DFT results

At the PBE level, the (11-20) surface of Y2ScInN4 in R-3m (8.4 Å film) shows an ionization potential of 3.3 eV.
At the r²SCAN+rVV10 level, a (1 0 0)-oriented tetragonal ZrGeO₄ surface in I4̄m2, No. 119 (7.7 Å thick) shows an ionization potential of 6.9 eV.
At the HSEsol level, a (1 1 0)-oriented monoclinic Ga₄GeS₈ surface in C2/m, No. 12 (7.0 Å thick) (remark: doubtful: the cells may differ in a second way, such as a distortion that only some of them made, so their differences needn't come from the stated change) shows an ionization potential of 7.2 eV.
According to PBE+D3(BJ), a (101̄0)-oriented wurtzite AlAs surface (10.3 Å thick) has an ionization potential of 5.2 eV. In experiments on AlAs (F-43m), the ionisation energy is 6 eV.
At the HSE03 level, a (112̄0)-oriented rhombohedral ordered Ga₀.₂Al₀.₈P surface in R3m, No. 160 (3.9 Å thick) shows an ionization potential of 6.3 eV.
At the PBE level, a (1 1 0)-oriented cubic AlP surface (15.6 Å thick) shows an ionization potential of 5.7 eV.
At the PBEsol level, a (110) film of SrF2 (about 8 Å thick, with Ca for the outermost Sr) shows an ionization potential of 6.9 eV.
At the RPBE+D3 level, a freestanding sheet of ordered SnSe₀.₇₅S₁.₂₅ (remark: doubtful) shows an ionization potential of 6.2 eV.
According to PW91, a (1 1 0)-oriented rock salt SrTe surface in Fm3̄m, No. 225 (4.7 Å thick) has an ionization potential of 4.7 eV.
According to SCAN, the (001) surface of TiO2 in Pnma (4.5 Å film) has an ionization potential of 6.7 eV. Experimentally, TiO2 (P42/mnm) has an ionisation energy of 7.36 eV (single crystal, (001) face, photoelectron spectroscopy).
According to PBEsol, a (0 0 1)-oriented PbCl2-type ThS₂ surface (12.8 Å thick) has an ionization potential of 5.2 eV.
At the PBE level, a (0 0 1)-oriented rock salt AlN surface (10.1 Å thick) shows an ionization potential of 4.8 eV. In experiments on AlN (P63mc), the ionisation energy is 9.5 eV (air-exposed epitaxial film, unchanged after sputter and anneal, synchrotron ARUPS).